* monoclinic gallium(III) telluride (Ga₂Te₃) (space group Cm, No. 8): DFT (PBEsol) lattice constant a 7.247 Å, lattice constant b 12.44 Å, lattice constant c 4.145 Å
* Mg2C3 (space group C2/m): HSE06 hybrid DFT lattice constant a 4.783 Å, lattice constant b 4.666 Å, lattice constant c 5.008 Å; vs experimental value: a = 4.831, b = 4.7 Å (synchrotron powder X-ray diffraction, on the paper's own axes)
* tetragonal indium selenide In₂Se₅ (space group I4/m, No. 87): r2SCAN meta-GGA lattice constant a 7.470 Å, lattice constant c 7.045 Å, density 5.276 g/cm³, mean distance to the nearest neighbour 2.635 Å, shortest distance between two atoms 2.629 Å
* D019 Fe3Sn (space group P63/mmc), In substituting for Fe, 1 in 18: r2SCAN meta-GGA lattice constant a 5.578 Å, lattice constant c 4.372 Å, mean distance from the doped site to its 12 nearest neighbours 2.807 Å, change in volume per atom 3.971 %
* monoclinic sodium gallium arsenide NaGaAs (space group C2/m, No. 12): HSE06 hybrid DFT lattice constant a 9.765 Å, lattice constant b 4.010 Å, lattice constant c 7.281 Å, density 3.962 g/cm³, mean distance to the nearest neighbour 2.661 Å, β of the conventional cell 99.69 °
* hexagonal zirconium aluminum nitride Zr₄AlN₃ (space group P6₃/mmc, No. 194): r2SCAN meta-GGA lattice constant a 3.239 Å, lattice constant c 25.03 Å
* tetragonal cobalt tungsten silicide Co₂WSi₃ (space group P4̄m2, No. 115): r2SCAN meta-GGA lattice constant a 3.846 Å, lattice constant c 5.432 Å
* tetragonal intermetallic YScCu₂ (space group P4/mmm, No. 123): r2SCAN meta-GGA lattice constant a 3.329 Å, lattice constant c 6.770 Å, density 5.776 g/cm³, mean distance to the nearest neighbour 2.839 Å, shortest distance between two atoms 2.773 Å
* merenskyite (palladium ditelluride), I substitutional on Te, I doping level: 16.7%: r2SCAN meta-GGA lattice constant a 4.067 Å, lattice constant c 5.471 Å, mean distance from the doped site to its 3 nearest neighbours 2.841 Å, change in volume per atom 4.047 %
* trigonal titanium molybdenum vanadium sulfide TiMo₂VS₈ (space group P3m1, No. 156), Ta substitutional on Mo (site 1 of 2), 1 in every 6 substituted: r2SCAN+D3(BJ) lattice constant a 3.223 Å, lattice constant c 24.25 Å, mean distance from the doped site to its 6 nearest neighbours 2.440 Å, change in volume per atom 0.596 %
* tetragonal silver copper aluminum telluride AgCuAl₂Te₄ (space group I4̄, No. 82): r2SCAN meta-GGA lattice constant a 6.191 Å, lattice constant c 12.11 Å
* tetragonal intermetallic HfCuSn (space group I4/mmm, No. 139), Sb substitutional on Sn, 1 in every 10 substituted: r2SCAN meta-GGA lattice constant a 4.010 Å, lattice constant c 13.93 Å, mean distance from the doped site to its 9 nearest neighbours 2.800 Å, change in volume per atom -0.066 %
* triclinic scandium hafnium nitride Sc₂Hf₂N₃ (space group P1̄, No. 2): r2SCAN meta-GGA lattice constant a 3.199 Å, lattice constant b 5.526 Å, lattice constant c 5.565 Å
* monoclinic yttrium molybdenum nitride YMoN₃ (space group C2/c, No. 15): HSE06 hybrid DFT lattice constant a 10.96 Å, lattice constant b 9.467 Å, lattice constant c 6.220 Å
* monoclinic ordered InTe₀.₂₅Se₀.₃₇₅S₀.₃₇₅ (space group Pm, No. 6): r2SCAN+D3(BJ) lattice constant a 6.972 Å, lattice constant b 4.045 Å, lattice constant c 17.17 Å
* tetragonal ordered NbW₀.₂Mo₀.₈ (space group P4/mmm, No. 123): r2SCAN meta-GGA lattice constant a 3.220 Å, lattice constant c 16.12 Å, density 10.26 g/cm³, mean distance to the nearest neighbour 2.788 Å, shortest distance between two atoms 2.786 Å
* trigonal Cd₃Se₂Te (space group P31m, No. 157), Ga substitutional on Cd (next to 4 Se), 1 in every 18 substituted: r2SCAN meta-GGA lattice constant a 7.690 Å, lattice constant c 7.236 Å, mean distance from the doped site to its 4 nearest neighbours 2.570 Å, change in volume per atom -0.223 %
* NaAgV2O4F4 (space group P2/c): r2SCAN meta-GGA lattice constant a 10.25 Å, lattice constant b 5.841 Å, lattice constant c 4.944 Å
* rhombohedral Sb₂S₂Se (space group R3m, No. 160): r2SCAN+D3(BJ) lattice constant a 3.929 Å, lattice constant c 28.12 Å
* rhombohedral intermetallic Ti₂Pt₃Zn₂ (space group R3̄m, No. 166), Ga substitutional on Zn, 1 in every 8 substituted: r2SCAN meta-GGA lattice constant a 4.425 Å, lattice constant c 20.00 Å, mean distance from the doped site to its 11 nearest neighbours 2.840 Å, change in volume per atom 0.272 %
* cubic BaSnO3 (space group Pm-3m), Lu substituting for Sn, 1 in 8: r2SCAN meta-GGA lattice constant a 4.160 Å, mean distance from the doped site to its 6 nearest neighbours 2.163 Å, change in volume per atom 2.095 %
* cubic indium nitride (InN) (space group F4̄3m, No. 216), Cr substitutional on In, 1 in every 16 substituted: r2SCAN meta-GGA lattice constant a 4.970 Å, mean distance from the doped site to its 4 nearest neighbours 1.899 Å, change in volume per atom -1.748 %
* Ca2Zn6Si3 (space group P31m): DFT (PBEsol) lattice constant a 7.403 Å, lattice constant c 4.069 Å
* rhombohedral ordered Sr₀.₃₇₅Ca₀.₆₂₅ (space group R3̄m, No. 166): r2SCAN meta-GGA lattice constant a 4.073 Å, lattice constant c 79.92 Å
* tetragonal barium iridium zinc nitride Ba₂IrZnN (space group P4/mmm, No. 123), Cu substitutional on Zn, Cu doping level: 25%: r2SCAN meta-GGA lattice constant a 5.780 Å, lattice constant c 3.783 Å, mean distance from the doped site to its 14 nearest neighbours 3.672 Å, change in volume per atom -0.662 %
* Ga3Al3P2As4 (space group Pmm2), Si substituting for As (next to 1 Al and 3 Ga), 6.25% Si: r2SCAN meta-GGA lattice constant a 3.958 Å, lattice constant b 11.88 Å, lattice constant c 5.606 Å, mean distance from the doped site to its 4 nearest neighbours 2.395 Å, change in volume per atom -0.026 %
* trigonal yttrium scandium copper oxide YScCu₂O₄ (space group P3̄m1, No. 164): DFT (PBEsol) lattice constant a 3.366 Å, lattice constant c 11.27 Å
* tetragonal indium monotelluride, P substitutional on Te, 1 in every 16 substituted: r2SCAN meta-GGA lattice constant a 8.472 Å, lattice constant c 7.189 Å, mean distance from the doped site to its 2 nearest neighbours 2.586 Å, change in volume per atom -2.926 %
* tetragonal Zn₂PBr (space group P4̄m2, No. 115): r2SCAN meta-GGA lattice constant a 4.053 Å, lattice constant c 5.655 Å
* monoclinic SrPSe₃ (space group P2₁/c, No. 14): HSE06 hybrid DFT lattice constant a 7.078 Å, lattice constant b 7.886 Å, lattice constant c 11.97 Å; vs experimental value: a = 6.963 Å (single crystal, single-crystal X-ray diffraction, on the paper's own axes)
* trigonal scandium titanium boride Sc₂TiB₆ (space group P3̄1m, No. 162), Lu substitutional on Sc, 1 in every 12 substituted: r2SCAN meta-GGA lattice constant a 5.384 Å, lattice constant c 3.430 Å, mean distance from the doped site to its 12 nearest neighbours 2.512 Å, change in volume per atom 0.642 %
* rhombohedral scandium indium sulfide Sc₃InS (space group R3̄m, No. 166): r2SCAN meta-GGA lattice constant a 6.795 Å, lattice constant c 8.320 Å